Crystal, Space group, System, Theory, Remark, Result, experiment
EuSiF6, "R-3m, rhombohedral", -, r²SCAN, the magnetic order is undecided, largest atomic moment 6.86 μB; magnetisation 0.87 T; lead of parallel spins over the best other order 0.0 meV per magnetic atom, -
cubic spinel In2CdO4, -, -, r²SCAN+rVV10, -, density 6.99 g/cm³; energy above competing phases -7 meV/atom; cohesive energy 4.32 eV/atom, "density 6.92 g/cm³ (spinel, powder)"
"InP: InP with 1 Be, 1 Mg and 2 H added, and 2 In removed, structure 9a5301", -, -, PBEsol, -, energy from the start 0.23 eV, -
radium palladium phosphide RaPdP, "P-6m2, hexagonal", -, r²SCAN, -, energy of formation -0.94 eV per atom, -
ZrHg3, Pm-3m, -, r²SCAN, -, volume 21.4 Å³ per atom, volume 20.79 Å³/atom (diffraction)
Si_(1−x)Ge_x (x = 10%) doped with 10^19.9 cm⁻³ Al and grown at 900 °C, -, -, "HSE (25% exact exchange in Si, 33% in Ge)", -, acceptor level 0.0379 eV, -
calcium yttrium magnesium germanide Ca2YMg4Ge4, "Immm, orthorhombic", (110) face, r²SCAN, -, work function 2.23 eV, -
tin sulfide SnS2, "P42/nmc, tetragonal", -, HSE06+D3, -, calculated least direct gap 2.09 eV; density 4.08 g/cm³; energy above competing phases 108 meV/atom, "SnS2 (P-3m1): smallest direct gap 2.88 eV (optical measurement), density 4.6 g/cm³ (specific gravity relative to water)"
thallium gallium fluoride TlGaF4, "Pnma, orthorhombic", -, r²SCAN+rVV10, -, net moment 0.00 μB per atom, -
intermetallic RhPb2, "I4/mcm, tetragonal", -, r²SCAN, -, volume 22.2 Å³ per atom, volume 21.64 Å³/atom (diffraction)
NbMoO10P2, "P4, tetragonal", -, r²SCAN, the magnetic order is undecided, net moment 0.07 μB per atom, -
intermetallic BaAgBi, "P63/mmc, hexagonal", (10-11) face, r²SCAN, -, ionization potential 2.71 eV, -